DFT results

- C2ClNO in P-1, No. 2: PET-OMAD-S+D3(BJ) (machine-learned potential) (remark: without LO-TO splitting) highest phonon wavenumber at q = 0 (without LO–TO splitting) 2259 cm^-1
- Co2AgAl in P3m1, No. 156, +2% [1-100] uniaxial strain, lateral dimensions fixed: DFT (PBEsol) (remark: without LO-TO splitting) highest phonon wavenumber at q = 0 (without LO–TO splitting) 318 cm^-1
- TaP in I41md, No. 109, under uniaxial strain of -1.2% in the [001] direction: DFT (PBEsol) (remark: without LO-TO splitting) highest phonon wavenumber at q = 0 (without LO–TO splitting) 413 cm^-1 [lab value: unstrained TaP (I41md): highest zone-centre phonon 411 cm⁻¹ (single crystal, Raman at room temperature)]
- Li3BiSe3S in Cm, No. 8: hybrid DFT (HSE06) (remark: without LO-TO splitting) highest phonon wavenumber at q = 0 (without LO–TO splitting) 380 cm^-1
- Si2CN4 in Aea2, No. 41, +1.5% shear, axes [001] and [100]: r²SCAN+D3(BJ)-ATM (remark: without LO-TO splitting) highest phonon wavenumber at q = 0 (without LO–TO splitting) 2339 cm^-1
- Mg2CdZnS4 in P3m1, No. 156: PET-OMat-S (machine-learned potential) (remark: without LO-TO splitting) highest phonon wavenumber at q = 0 (without LO–TO splitting) 383 cm^-1
- Ru3Co2Al5 in P2/m: DFT (PBEsol) (remark: without LO-TO splitting) highest phonon wavenumber at q = 0 (without LO–TO splitting) 396 cm^-1
- orthorhombic PdSi: DFT (PBEsol) (remark: without LO-TO splitting) highest phonon wavenumber at q = 0 (without LO–TO splitting) 383 cm^-1
- InAl4N3As2 in R3m, No. 160, keeping the InGa4N3As2 lattice: DFT (r2SCAN) (remark: without LO-TO splitting) highest phonon wavenumber at q = 0 (without LO–TO splitting) 699 cm^-1
- Hf3MoN in Pm-3m, No. 221: SevenNet-0 (machine-learned potential) (remark: without LO-TO splitting) highest phonon wavenumber at q = 0 (without LO–TO splitting) 341 cm^-1
- ordered Cd0.6Hg0.4S in I-4m2, No. 119: DFT (r2SCAN) (remark: without LO-TO splitting) highest phonon wavenumber at q = 0 (without LO–TO splitting) 283 cm^-1
- BaCF in C2/m, No. 12, biaxial ε∥ = +2.4%, (001) plane: DFT (r2SCAN) (remark: without LO-TO splitting) highest phonon wavenumber at q = 0 (without LO–TO splitting) 1903 cm^-1
- Nb3Rh2Pt in P4/mmm: SevenNet-0 (machine-learned potential) (remark: without LO-TO splitting) highest phonon wavenumber at q = 0 (without LO–TO splitting) 181 cm^-1
- Ga2TaSbO8 in Cmmm, No. 65: SevenNet-l3i5 (machine-learned potential) (remark: without LO-TO splitting) highest phonon wavenumber at q = 0 (without LO–TO splitting) 774 cm^-1
- HgZn2SeTe2 in Imm2, No. 44: Stillinger-Weber (force field) (remark: without LO-TO splitting) highest phonon wavenumber at q = 0 (without LO–TO splitting) 301 cm^-1
- ZrGaZn2 in I4/mmm, No. 139: DFT (PBEsol) (remark: without LO-TO splitting) highest phonon wavenumber at q = 0 (without LO–TO splitting) 227 cm^-1
- Ag2ScInS4 in I-4, No. 82: DFT (PBEsol) (remark: without LO-TO splitting) highest phonon wavenumber at q = 0 (without LO–TO splitting) 348 cm^-1
- Na2Al2P2S in C2/m, No. 12: PET-OMat-S (machine-learned potential) (remark: without LO-TO splitting) highest phonon wavenumber at q = 0 (without LO–TO splitting) 430 cm^-1
- D019 Fe3Ga in P63/mmc, +1.6% biaxial strain in the (10-10) plane: DFT (r2SCAN) (remark: without LO-TO splitting) highest phonon wavenumber at q = 0 (without LO–TO splitting) 298 cm^-1
- ordered Ga0.25Al0.75As in R3m, No. 160: DFT (PBEsol) (remark: without LO-TO splitting) highest phonon wavenumber at q = 0 (without LO–TO splitting) 376 cm^-1
- NbSbP2O10 in P4mm, No. 99, biaxial ε∥ = +1.6%, (001) plane: r²SCAN+D3(BJ)-ATM (remark: without LO-TO splitting) highest phonon wavenumber at q = 0 (without LO–TO splitting) 1135 cm^-1
- RbSbO2 in C2/c, No. 15: DFT (r2SCAN) (remark: without LO-TO splitting) highest phonon wavenumber at q = 0 (without LO–TO splitting) 626 cm^-1
- ScNi5 in F-43m, +1.6% biaxial strain in the (111) plane: DFT (r2SCAN) (remark: without LO-TO splitting) highest phonon wavenumber at q = 0 (without LO–TO splitting) 389 cm^-1
- In2Al2NSb3 in P-4m2, No. 115: PET-OMAD-S (machine-learned potential) (remark: without LO-TO splitting) highest phonon wavenumber at q = 0 (without LO–TO splitting) 371 cm^-1
- pyroxene-type BiGaO3, under uniaxial strain of -2.4% in the [001] direction: r²SCAN+D4 (remark: without LO-TO splitting) highest phonon wavenumber at q = 0 (without LO–TO splitting) 747 cm^-1
- La2OS2 in Ibam, No. 72: MACE-MPA-0 (machine-learned potential) (remark: without LO-TO splitting) highest phonon wavenumber at q = 0 (without LO–TO splitting) 430 cm^-1
- RhCu3 in P-6m2, No. 187: MACE-MPA-0 (machine-learned potential) (remark: without LO-TO splitting) highest phonon wavenumber at q = 0 (without LO–TO splitting) 233 cm^-1
- BaSr5SSe3Te2 in Cm, No. 8: SevenNet-0 (machine-learned potential) (remark: without LO-TO splitting) highest phonon wavenumber at q = 0 (without LO–TO splitting) 182 cm^-1
- MgIn2ZrN4 in I-42m: PET-OMat-S (machine-learned potential) (remark: without LO-TO splitting) highest phonon wavenumber at q = 0 (without LO–TO splitting) 664 cm^-1
- MgZn2F6 in P-31m: vdW-DF-cx (remark: without LO-TO splitting) highest phonon wavenumber at q = 0 (without LO–TO splitting) 475 cm^-1
- LiC2HO2 in P-1, No. 2, under uniaxial strain of +1.5% in the [100] direction: DFT (PBEsol) (remark: without LO-TO splitting) highest phonon wavenumber at q = 0 (without LO–TO splitting) 3088 cm^-1
- Sc3VP4 in P3m1, No. 156: DFT (r2SCAN) (remark: without LO-TO splitting) highest phonon wavenumber at q = 0 (without LO–TO splitting) 372 cm^-1